| Crystal | Space group | System | Method | Remark | Theoretical electronic band gap [eV] | lab value |
|---|---|---|---|---|---|---|
| Sn₃Se₅Te | - | two-dimensional structure, on the lattice of Mo3Se5Te | vdW-DF-cx | - | 0.00 | - |
| hexagonal BN | - | +2% biaxial strain in the (0001) plane, other dimensions held | HSE06@PBE | - | 4.59 | unstrained BN (hexagonal, P63/mmc): band gap = 6.0 eV (direct) |
| ZrNb5CN5 | P3m1 | - | PBE | - | 0.00 | - |
| Nb₃ReS₄Se₄ | P3m1 | - | LDA | - | 0.00 | - |
| InGaAlP3 | P3m1 | +2.25% biaxial strain in the (11-20) plane, other dimensions held | HSE06@PBE | - | 1.72 | - |
| ordered Sn₀.₅Ge₀.₅S₂ | - | two-dimensional structure | HSE06@PBE | - | 1.74 | - |
| ZrSn2PtSe8 | C2/m | - | HSE06 | - | 0.71 | - |
| TiNiGeSi | Pmn2₁ | +4.5% shear strain between [001] and [100] | PBE | - | 0.00 | - |
| ZrSi₂O₆ | C222 | at 8 GPa | PBE | - | 5.02 | - |
| Tl₂ZnTiS₄ | C2/m | - | LDA | - | 0.37 | - |
| BaSrAsI | R3m | - | PBE | - | 1.44 | - |
| Cd₅BeS₃Se₃ | P3m1 | - | HSE06 | - | 1.69 | - |
| Ba₂HfPbO₆ | P4/mmm | - | HSE06@PBE | - | 1.27 | - |
| ordered Mg₀.₅Zn₀.₅O | P6̄m2 | -1.5% biaxial strain in the (10-10) plane | r2SCAN | - | 1.76 | Mg0.5Zn0.5O (alloy, P63mc): band gap = 4.5 eV (film) |
| Ga2AlN3 | P3m1 | P3m1 order with 33% unlike pairs | r2SCAN | - | 2.92 | Ga2AlN3 (alloy, P63mc): band gap = 4.09 eV (film, photoluminescence peak) |
| ordered Mg₀.₇₅Cd₀.₂₅S | P4̄3m | -4.5% biaxial strain in the (111) plane | PBE0@PBE | - | 4.35 | - |
| CaPbHf₂O₆ | P4/mmm | - | HSE06@PBE | - | 4.47 | - |
| WSTe | P6̄m2 | - | rev-vdW-DF2 | doubtful: the gap is so narrow that the bands may be crossed or inverted | 0.04 | - |
| TaNbC2 | P-6m2 | +1.5% biaxial strain in the (10-10) plane | PBEsol | - | 0.00 | - |
| cubic perovskite BaZrO₃ | - | -1% uniaxial strain along [111] | PW91 | - | 3.19 | unstrained BaZrO3 (Pm-3m): band gap = 5.1 eV (powder, UV-vis diffuse reflectance) |
| ordered Hf₀.₅Zr₀.₅O₂ | P4̄m2 | - | PBE0+D3(BJ)-ATM | - | 6.68 | - |
| PdTeSe | P3m1 | +2% biaxial strain in the (11-20) plane, other dimensions held | PBE+D3(BJ) | - | 0.00 | - |
| AlB2N3 | Fmm2 | at 2 GPa | GW (G0W0 from PBE) | - | 4.00 | - |
| InAlO₃ | P6₃/mmc | - | GW (G0W0 from PBE) | - | 3.77 | - |